According to BEEF-vdW, Sc4FePt [P4/mmm] has a density of states within about 0.2 eV of the Fermi level of 1.019 states/eV per atom.
At the DFT (PBEsol) level, PbSnZn2Se4 [#160] shows a density of states within about 0.2 eV of the Fermi level of 0.104 states/eV per atom.
According to optB86b-vdW, IrAg7 [#225] has a density of states within about 0.2 eV of the Fermi level of 0.401 states/eV per atom.
At the mBEEF level, HfV3CN2 [#44] (lattice parameters set to HfNb3CN2 values) shows a density of states within about 0.2 eV of the Fermi level of 0.698 states/eV per atom.
According to DFT (PBEsol), V3RhPt4 [#38] (at p = 12 GPa) has a density of states within about 0.2 eV of the Fermi level of 0.953 states/eV per atom.
According to DFT (r2SCAN), B20-type manganese monogermanide ((111) in-plane biaxial strain of +2%, no out-of-plane cell relaxation) has a density of states within about 0.2 eV of the Fermi level of 0.579 states/eV per atom, a spin polarisation near the Fermi level of -13.04 % and a largest spin moment on one atom of 3.045 μB. In experiments on unstrained MnGe (B20 cubic, P213), the ordered moment is 1.83 μB (for Mn, 10 K, neutron powder diffraction).
At the GFN1-xTB (tight binding) level, Ge5Si4C [#44] ((001) in-plane biaxial strain of +1%, no out-of-plane cell relaxation) shows a density of states within about 0.2 eV of the Fermi level of 0.049 states/eV per atom, an energy relative to the unstrained cell of 2.631 meV/atom and a mean in-plane stress, positive in tension of 2.090 GPa.
At the SG4 level, Ag8Cu [C2/m] (+1.5% biaxial strain in the (100) plane) shows a density of states within about 0.2 eV of the Fermi level of 0.257 states/eV per atom.
According to rev-vdW-DF2, 1T-zirconium(IV) telluride (under uniaxial strain of +2% in the [11-20] direction, other dimensions fixed) has a density of states within about 0.2 eV of the Fermi level of 0.320 states/eV per atom, a mean Fermi velocity of 4.444 10⁵ m/s, an energy relative to the unstrained cell of 2.482 meV/atom and a uniaxial stress, positive in tension of 1.418 GPa.
According to SCAN, VPdAu [#47] (under uniaxial strain of -1% in the [001] direction) has a density of states within about 0.2 eV of the Fermi level of 0.676 states/eV per atom.
According to r²SCAN-L, BaYPdNiO5 [#99] has a density of states within about 0.2 eV of the Fermi level of 0.304 states/eV per atom.
According to DFT (r2SCAN), Ir3Si [#140] ((001) in-plane biaxial strain of +4.5%, no out-of-plane cell relaxation) has a density of states within about 0.2 eV of the Fermi level of 0.727 states/eV per atom, an energy relative to the unstrained cell of 104.9 meV/atom and a mean in-plane stress, positive in tension of 23.66 GPa.
According to r²SCAN+rVV10, PdPtCu2O4 [#10] (under uniaxial strain of -1% in the [001] direction) has a density of states within about 0.2 eV of the Fermi level of 0.727 states/eV per atom.
At the optPBE-vdW level, PbCd2SnS4 [#47] shows a density of states within about 0.2 eV of the Fermi level of 0.165 states/eV per atom.
According to r²SCAN-L, Mg4IrCu3 [#123] has a density of states within about 0.2 eV of the Fermi level of 0.402 states/eV per atom.
According to DFT (r2SCAN), TaCoNi [Cmcm] has a density of states within about 0.2 eV of the Fermi level of 0.716 states/eV per atom, a shear modulus (Hill average) of 94.83 GPa, a Young's modulus (Hill average) of 252.6 GPa, a Poisson's ratio (Hill average) of 0.332, a longitudinal speed of sound in a polycrystal of 5.386 km/s and a transverse speed of sound in a polycrystal of 2.703 km/s.
According to DFT (LDA), Cr8Os [#139] has a density of states within about 0.2 eV of the Fermi level of 1.013 states/eV per atom.
According to hybrid DFT (HSE06), Ir2Ni [#164] ((11-20) biaxial strain, ε = -1.5%) has a density of states within about 0.2 eV of the Fermi level of 0.697 states/eV per atom, a mean Fermi velocity of 6.436 10⁵ m/s, an energy relative to the unstrained cell of 13.11 meV/atom and a mean in-plane stress, positive in tension of -11.09 GPa.
At the DFT (PBEsol) level, trichromium dicarbide [#63] ((001) biaxial strain, ε = +2%) shows a density of states within about 0.2 eV of the Fermi level of 0.717 states/eV per atom, an energy relative to the unstrained cell of 11.88 meV/atom and a mean in-plane stress, positive in tension of 11.00 GPa.
At the DFT (r2SCAN) level, MgAg2Zn6 [#12] shows a density of states within about 0.2 eV of the Fermi level of 0.235 states/eV per atom.
At the SG4 level, Hf4NbGa3 [#139] shows a density of states within about 0.2 eV of the Fermi level of 0.340 states/eV per atom.
According to DFT (r2SCAN), Ta3MoCo3Al [#187] has a density of states within about 0.2 eV of the Fermi level of 0.786 states/eV per atom.
According to DFT (r2SCAN), CuGe2P3 [Imm2] has a density of states within about 0.2 eV of the Fermi level of 0.046 states/eV per atom, a shear modulus (Hill average) of 57.92 GPa, a Young's modulus (Hill average) of 143.0 GPa, a Poisson's ratio (Hill average) of 0.235, a longitudinal speed of sound in a polycrystal of 6.187 km/s and a transverse speed of sound in a polycrystal of 3.643 km/s.
At the DFT (PBEsol) level, BaYCo2O5 [P4/mmm] (no spin) shows a density of states within about 0.2 eV of the Fermi level of 1.020 states/eV per atom and an energy relative to the ferromagnetic start of 45.89 meV per Co atom.